Computed values

compound	symmetry	system	functional	remark	result	experiment
C₃Nb₂Ta₄	No. 8	-	MACE-MPA-0 (machine-learned potential)	-	VRH shear modulus G 106.9 GPa; Young's modulus (Voigt–Reuss–Hill average) 284.0 GPa; Γ-point frequency of the computational cell's topmost phonon branch 619.1 cm⁻¹; Hill-averaged Poisson ratio 0.329; longitudinal wave velocity of the polycrystalline aggregate 5.795 km/s; polycrystalline transverse sound velocity 2.928 km/s	-
GeN₈Si₄Zr	No. 82	Ge_Si×, 28-atom supercell, elemental reference states	SevenNet-l3i5 (machine-learned potential)	-	E_form 2.43 eV	-
GaSbZr₂	No. 38	-	PET-OMAD-S (machine-learned potential)	-	cell volume per atom 20.5 Å³/atom	-
CaCo₂P₂	No. 139	(100) facet, 3.8 Å thick layer	LDA	-	calculated energy gap 0.00 eV	-
CdHgSTe	No. 160	-	PET-OMat-S (machine-learned potential)	-	cell volume per atom 31.6 Å³/atom	-
AlGa₂In₂P₅	No. 160	-	SevenNet-l3i5 (machine-learned potential)	-	formation energy from the elements -0.36 eV atom⁻¹	-
F₆K₂Rh	No. 164	(101̄0) facet, 4.9 Å thick layer	PBEsol	-	electron work function 5.04 eV	-
AlB₂Re₂	No. 65	Cᵢ×, 25-atom host supercell	PBEsol	-	electronic density of states near the Fermi level (within about 0.4 eV) 0.350 states/eV per atom	-
MoS₄Se₂W₂	-	Fe_W (next to 6 S) in a sheet, Fe doping level: 16.7%	AM05	-	total magnetization of the cell 1.937 μB; maximum local spin moment 1.195 μB	-
Hf₂S₃Se	No. 8	atomically thin sheet, 1L	rVV10	-	electron affinity 5.20 eV	-
PdPtS₄	No. 10	-	PBE+D3(BJ)	-	cell volume per atom 16.8 Å³/atom	-
MgZnO2	I41/amd	-	r²SCAN+rVV10	-	calculated E_g^dir 3.842 eV	MgZnO2 (alloy, P63mc): band gap 4.5 eV (film)
Al₂NbRu₄Ti	No. 166	(101̄0) facet, 6.2 Å thick layer	PET-MAD-S 1.6 (machine-learned potential)	-	surface energy 3.11 J m-2	-
MgNbO₆Ta	No. 113	-	LDA	doubtful: it includes the strain energy of another functional's geometry	formation energy from the elements -3.16 eV atom⁻¹	-
CHf₃N₃Zr	No. 160	V_Hf× (site 2 of 3), 32-atom host supercell	PBE	-	electronic density of states near the Fermi level (within about 0.4 eV) 0.227 states/eV per atom	-
AgAuIn₂Sn	No. 38	-	r2SCAN	doubtful: it includes the strain energy of another functional's geometry	mixing energy relative to AuIn₂Sn₂ and AuIn₂Ag₂ in the Fmm2 structure 21.72 meV atom⁻¹	-
O₇Si₂SnZn	No. 5	Ge_Si, 1 in every 6 substituted	PBEsol	-	energy of substitution 3.46 eV	-
N₃SiYZn	No. 9	-	PBEsol	-	CBM effective mass 0.63 m_0	-
GaSe	-	sheet	HSE06	-	electron affinity 3.18 eV	-
MoNbS₄	No. 8	atomically thin sheet, 1L	PBE+D3(BJ)	-	formation energy from the elements -0.98 eV atom⁻¹	-
InO₄ScZn	No. 160	-	HSE06	-	calculated largest spacing between adjacent energy levels near the Fermi level 3.423 eV; calculated energy separation between the highest filled and lowest empty states 3.423 eV	-
HfSi₂Ti	No. 11	(110) facet, 15.1 Å thick layer	PBEsol	-	electron work function 3.44 eV	-
AlGaO₃	No. 161	-	LDA	-	formation energy from the elements -2.81 eV atom⁻¹	-
As₅Ga₃In₂	No. 8	(010) facet, 8.2 Å thick layer	PBEsol	-	surface energy 0.59 J m-2	-
Mo₂W₃	No. 69	(010) facet, 9.0 Å thick layer	PBEsol	-	electron work function 4.51 eV	-
Pd₂Si₄TiW	No. 123	Pd_W×, 32-atom host supercell	PBEsol	-	average outward displacement of the defect's nearest neighbors 0.003 angstrom; largest atomic shift in the host crystal 0.053 angstrom	-
Ge₂Pt₃Zn₃	No. 6	Mg_Zn (next to 5 Pt and 1 Zn), 1 in every 12 substituted	PBEsol	-	electronic density of states near the Fermi level (within about 0.4 eV) 0.320 states/eV per atom	-
orthorhombic B₂Os	-	-	r2SCAN	-	electronic density of states near the Fermi level (within about 0.4 eV) 0.200 states/eV per atom	-
HgTe	No. 216	(110) facet, 11.5 Å thick layer	PBEsol	-	E_vac − E_VBM 4.84 eV	HgTe (F-43m): ionisation energy 5.5 eV (photoelectric threshold)
Mg₄O₅Zn	No. 71	-	PBEsol	-	CBM effective mass 0.33 m_0	-
L12 Ir₃Zr	-	-	PBE	-	formation energy from the elements -0.74 eV atom⁻¹	-
Mo₄S₅Te₃	No. 1	Te_S× (site 5 of 5), 24-atom supercell, elemental reference states	r²SCAN+rVV10	doubtful: it includes the strain energy of another functional's geometry	E_form 1.18 eV	-